Computed values

Within HSE03, Nb1 Ni2 Si1 in Fm-3m, cubic is found to have a computed band gap of 0.00 eV.
Within HSE06+BSE, Al1 Nb1 O6 Pb2 in Fm-3m, cubic is found to have a refractive index at 589 nm with excitons of 2.657.
Br4 I2 K2 Ti1 in C2/m, monoclinic (under 6 GPa pressure) was studied in MVS, where its hole mass (harmonic mean over directions) equals 0.769 m_e and its median energy of the optical transitions equals 4.217 eV.
Fe2 O9 Ru1 Sr3 in P-3m1, trigonal was studied in PBEsol, where its density of states within about 0.4 eV of the Fermi level equals 0.416 states/eV per atom, its spin polarisation near the Fermi level equals 24.02 % and its largest spin moment on one atom equals 2.934 μB.
Within OFR2, MnRh2Si in Fm-3m is found to have a density of states within about 0.2 eV of the Fermi level of 0.437 states/eV per atom, a mean Fermi velocity of 4.262 10⁵ m/s, a spin polarisation near the Fermi level of 24.41 % and a largest spin moment on one atom of 3.701 μB.
Within r2SCAN, Cd4 Se1 Sn3 Te6 in C2/m, monoclinic is found to have a density of states within about 0.4 eV of the Fermi level of 0.168 states/eV per atom.
C<sub>2</sub>H<sub>6</sub>Hg in P2<sub>1</sub>/c, monoclinic (under 2 GPa pressure) was studied in r2SCAN+D3(BJ), where its volume equals 9.1 Å³/atom.
Within HSE06+D3(BJ), C<sub>9</sub>H<sub>14</sub>I<sub>6</sub>N<sub>2</sub>O<sub>4</sub> in P2<sub>1</sub>, monoclinic is found to have an electron effective mass of 1.92 m_e.
Ga7N3As3Sb in Imm2 was studied in LDA (remark: doubtful: it includes the strain energy of another functional's geometry), where its formation energy equals -0.25 eV/atom.
Within r2SCAN, Co1 Ni2 Pd1 Si4 in Pm, monoclinic ((001) biaxial strain, ε = +1.5%) is found to have a volume of 12.7 Å³/atom.
Within PBEsol, Fe2 Ni1 in Immm, orthorhombic ((010) biaxial strain, ε = +2%) is found to have a magnetic moment of 1.96 μB/atom.
cubic double perovskite Ba<sub>2</sub>YNbO<sub>6</sub> was studied in HSE06@PBE, where its computed band gap equals 4.88 eV. Experiment gives it a band gap of 3.8 eV (powder, diffuse reflectance).
Within HSE06+D3(BJ), C17H10FN3O2 in P-1 (at 3 GPa) (remark: doubtful: the cell isn't fully relaxed) is found to have a volume of 8.5 Å³/atom. Measurements on C17H10FN3O2 (P-1) at ambient pressure find a volume of 10.26 Å³/atom (293 K, diffraction).
Pb4 Se4 Sn1 Te1 in R3m, rhombohedral was studied in HSE06, where its computed band gap equals 0.62 eV. When Pb4 Se4 Sn1 Te1 (alloy, Fm-3m) is measured, the band gap is 0.14 eV (300 K, handbook value).
Sc2W in I4/mmm was studied in HSE03, where its computed band gap equals 0.00 eV.
Within PBEsol, rock salt GaTe (uniaxial strain ∥ [001]: +1.5%, transverse dimensions constant) is found to have a density of states within about 0.2 eV of the Fermi level of 0.401 states/eV per atom, a mean Fermi velocity of 11.36 10⁵ m/s, an energy relative to the unstrained cell of 1.223 meV/atom and a uniaxial stress, positive in tension of 1.300 GPa.
ordered InAs<sub>0.5</sub>Sb<sub>0.5</sub> in P4/nmm, tetragonal (Pmmn before relaxation) was studied in SevenNet-0 (machine-learned potential), where its energy relative to the P4/nmm structure equals 0.00 meV/atom.
Within rev-vdW-DF2, Cd1 Cl1 I1 in P2<sub>1</sub>/m, monoclinic (uniaxial strain ∥ [001]: +3.6%) is found to have a volume of 31.9 Å³/atom.
Ge1 Pb1 Pt5 in P4/mmm, tetragonal was studied in MACE-MPA-0 (machine-learned potential), where its elastic constant C44 equals 41.02 GPa, its Poisson's ratio (Hill average) equals 0.390, its longitudinal speed of sound in a polycrystal equals 3.720 km/s, its transverse speed of sound in a polycrystal equals 1.580 km/s and its elastic Debye temperature equals 205.9 K.
Cr1 Ge1 Zr1 in I4/mmm, tetragonal (in the ZrVGe lattice) was studied in r2SCAN (remark: doubtful), where its density of states within about 0.2 eV of the Fermi level equals 1.112 states/eV per atom, its spin polarisation near the Fermi level equals 10.28 % and its largest spin moment on one atom equals 2.188 μB.
Within PBEsol, Ga2 In3 N7 Sc2 in I4mm, tetragonal (under 4 GPa pressure) is found to have a density of states within about 0.4 eV of the Fermi level of 0.083 states/eV per atom.
Zr5Si4 in R-3m (+2.25% biaxial strain in the (0001) plane) was studied in SG4, where its density of states within about 0.2 eV of the Fermi level equals 0.386 states/eV per atom and its mean in-plane stress, positive in tension equals 1.369 GPa.
Within HSE06, Ni1 Ti2 Zn5 in I4/mmm, tetragonal ((110) biaxial strain, ε = -0.5%) is found to have a volume of 14.2 Å³/atom.
Within optB86b-vdW, pyrite-type SiN<sub>2</sub> ((001) biaxial strain, ε = +2.4%) is found to have an electron effective mass of 0.63 m_e.